Calculated properties

At the HSE12s level, the (112̄0) surface plane of YIr₂O₆ in No. 162 (film thickness 5.2 Å) (remark: not the ground state) shows a computed band gap of 0.8 eV. According to DFT-HSE06, the (110) surface plane of HfAu₅Zn₄ in No. 123 (film thickness 4.4 Å) has a computed band gap of 0.0 eV. At the HSE12 level, Li₂CuSbS₄ in No. 7 shows a computed band gap of 2.4 eV. As measured, BiInS3 (Pnma) has a band gap of 1.3 eV (film, 500 nm, optical absorption). According to DFT-HSE06, the (001) surface plane of BiInS₃ in No. 62 (film thickness 19.5 Å) has a computed band gap of 2.5 eV. According to TM, the (100) surface plane of TaRuRhGa in No. 119 (film thickness 4.1 Å) has a computed band gap of 0.0 eV. According to HISS, Sc10Sb5As3Se2 in Pm has a computed band gap of 0.0 eV. At the DFT-PBEsol level, the (110) surface plane of Nb₅Cu in No. 123 (film thickness 7.0 Å) shows a computed band gap of 0.0 eV. At the MGGAC level, ZrTiTe6 in P-1 shows a computed band gap of 0.0 eV. According to DFT (LDA), ordered CdI₁.₂₅Br₀.₇₅ in No. 6 has a computed band gap of 2.0 eV. At the HSE03 level, the (100) surface plane of InGa₂As₂Sb in No. 44 (film thickness 6.3 Å) shows a computed band gap of 0.6 eV. At the DFT-r2SCAN level, Ti₂Ge in No. 189 shows a computed band gap of 0.0 eV. At the DFT-HSE06 level, the (110) surface plane of Fe₂CoPtB₂ in No. 42 (film thickness 3.7 Å) shows a computed band gap of 0.0 eV.